DFT results

Ti6Ta2Mo (space group P-3), (11-20) surface, 15.7 Å film by r2SCAN-L -> density of electronic states g(E) within roughly 0.2 eV on either side of the Fermi level 1.193 states/eV per atom
Y3Au2Zn, slab cut parallel to the (110) plane, ca. 13 Å thick, outermost gold exchanged for silver by LDA -> density of electronic states g(E) within roughly 0.2 eV on either side of the Fermi level 0.874 states/eV per atom
TaW4Mo4 (space group I4/mmm), (100) face, 14.2 Å thick layer by HSE12s -> density of electronic states g(E) within roughly 0.2 eV on either side of the Fermi level 0.617 states/eV per atom
BaSr2Au3O6 (space group C2/m) by TM -> density of electronic states g(E) within roughly 0.4 eV on either side of the Fermi level 1.119 states/eV per atom, ΔH_mix relative to BaAuO2 (R-3m) and SrAuO2 (R-3m) 1.376 meV atom⁻¹
NaPdTl2F6 (space group I4/mmm), neutral Pd interstitial, 30-atom cell by PBEsol -> density of electronic states g(E) within roughly 0.4 eV on either side of the Fermi level 0.315 states/eV per atom
Ag2HgGeS2Se2 (space group Fmm2), (110) face, 5.8 Å thick layer by HSE06 -> calculated band gap 2.0 eV
CsFeF4 (space group P4/nmm), neutral iron-site vacancy, 24-atom supercell by r²SCAN (remark: not the ground state) -> average nearest-neighbor outward relaxation at the defect site 0.274 Å, maximum host-atom displacement 0.476 Å
In2AlTe4 (space group I-42m) by r²SCAN -> density of electronic states g(E) within roughly 0.4 eV on either side of the Fermi level 0.321 states/eV per atom
Ba2BiNbO6 (space group C2/c), Zr substituting for Bi, 1 in 4 by HSE06 -> calculated largest gap near EF 2.159 eV, calculated energy gap between occupied and unoccupied states 0.791 eV, net magnetic moment of the simulation cell (spin only) 1 μB, largest on-site spin moment 0.480 μB; vs expt.: Ba2BiNbO6 (double perovskite, R-3): band gap = 2.8 eV (film, 300 K, UV-vis-NIR absorption)
Ga2Si2O7 (space group P21/c), Pb substituting for Ga, 1 in 8 by evGW@r2SCAN -> calculated largest gap near EF 2.788 eV, calculated energy gap between occupied and unoccupied states 2.699 eV
TiMoAl4 (space group Imma), (001) face, 12.1 Å thick layer by r²SCAN -> mean nearest-neighbor separation 2.663 Å, extent of the slab's atomic coordinates along the surface normal 10.28 Å, smallest interatomic separation 2.609 Å
Ti7Co3 (space group P63mc), neutral titanium self-interstitial, 40-atom supercell by HSE06 -> density of electronic states g(E) within roughly 0.4 eV on either side of the Fermi level 0.742 states/eV per atom
CoNi2Al4 (space group C2/m), (001) face, 12.4 Å thick layer by r²SCAN -> mean nearest-neighbor separation 2.404 Å, extent of the slab's atomic coordinates along the surface normal 11.23 Å, smallest interatomic separation 2.319 Å
Ag2InSe2S (space group Cc), (010) face, 18.7 Å thick layer by PBEsol -> density of electronic states g(E) within roughly 0.2 eV on either side of the Fermi level 0.593 states/eV per atom
Ru5Ni2Pt (space group Cm) by MACE-MPA-0 (machine-learned potential) -> shear modulus (VRH average) 136.4 GPa, Young's modulus (Voigt–Reuss–Hill average) 351.5 GPa, highest Gamma-point phonon wavenumber of the calculated cell 188.9 cm-1, ΔH_mix relative to Ru5Pt3 (C2/m) and Ru5Ni3 (C2/m) -4.958 meV atom⁻¹, ν_VRH 0.288, aggregate compressional wave velocity VP 6.028 km s⁻¹
HfNbS2Te2 (space group P2/m), 2D sheet, N = 2 layers by LDA -> density of electronic states g(E) within roughly 0.2 eV on either side of the Fermi level 0.574 states/eV per atom
MgSnO2 (space group Aem2), neutral oxygen-site vacancy (5-fold site), 32-atom supercell by r2SCAN+D3(BJ) -> average nearest-neighbor outward relaxation at the defect site 0.076 Å, maximum host-atom displacement 0.519 Å
TiCoP (space group Pnma), (010) face, 5.3 Å thick layer by r2SCAN+rVV10 -> density of electronic states g(E) within roughly 0.2 eV on either side of the Fermi level 0.849 states/eV per atom
In3Ga2AlN6 (space group P2), neutral nitrogen-site vacancy (next to 2 Ga and 2 In), 24-atom supercell by HSE06 -> calculated energy gap between occupied and unoccupied states 0.000 eV
Sc5Au4In (space group P4/mmm), (101) face, 13.2 Å thick layer by HSE06 (remark: doubtful: it includes the strain energy of another functional's geometry) -> surface energy γ 1.4 J/m²
MgC2 (space group P42/mnm), As substituting for Mg, 1 in 16 by HSE06 (remark: doubtful: the cell's symmetry or starting geometry may have kept it from a lower structure) -> mean dopant-site bond length (CN = 2) 2.233 Å
ordered Mg0.4Zn0.6S0.2Se0.8 (space group Cm), (010) face, 8.1 Å thick layer by HSE06 -> ionization potential (IP) 6.6 eV
Sn2Si5C (space group I-4) by GFN1-xTB (tight binding) -> mean atomic volume 20 Å^3/atom
MnFe6Al5 (space group Cmmm), (010) face, 18.0 Å thick layer by BLYP (remark: doubtful: it includes the strain energy of another functional's geometry) -> surface energy γ 1.4 J/m²
HfGeO4 (space group P-421m), (100) surface, 9.2 Å film by WC -> EA 4.3 eV
In2Ga3AsSb4 (space group Imm2), (100) surface, 4.4 Å film by PBEsol -> EA 4.0 eV
Ti2PdSi2 (space group C2/m), neutral antisite silicon on the palladium sublattice, 30 atoms per supercell, pure elements as reference by PBEsol -> formation energy 1.1 eV
Sb4Te3 (space group C2/m), As substituting for Sb (site 4 of 4), 1 in 24 by rVV10 -> substitution energy 0.4 eV
AgTlO2 (space group R-3m), (11-20) surface, 8.6 Å film by HSE06 (remark: doubtful: this k-mesh is coarse for a metal) -> EA 4.9 eV
CoB (space group Pnma), (110) face, 3.9 Å thick layer by PBEsol -> work function Φ 5.3 eV
Sc4C2F3 (space group P-3m1), 2D sheet, N = 2 layers by r2SCAN+D3(BJ) -> cleavage energy Ecl 0.4 J/m²
Sc2TiZnN (space group P4/mmm), neutral nitrogen self-interstitial, 30 atoms per supercell, pure elements as reference by r²SCAN -> formation energy -2.6 eV